When Sn3O4 (P2_1/c) is calculated with DD-RSH-CAM with spin-orbit coupling, the calculated Eg is 2.84 eV. Experiment gives Sn3O4 (P21/c) a band gap of 2.46 eV (powder, nanostructure, UV-vis diffuse reflectance).
When KCN2H (Cm) is calculated with HSE06 hybrid DFT, the calculated Eg is 4.99 eV.